trigonal BaSi2 (P-3m1), +1.2% uniaxial strain along [0001] | GGA-PBEsol (remark: without LO-TO splitting) | top zone-centre optical mode 416 cm^-1; vs expt.: BaSi2 (orthorhombic, Pnma): highest zone-centre phonon 486 cm⁻¹ (film, Raman microscopy)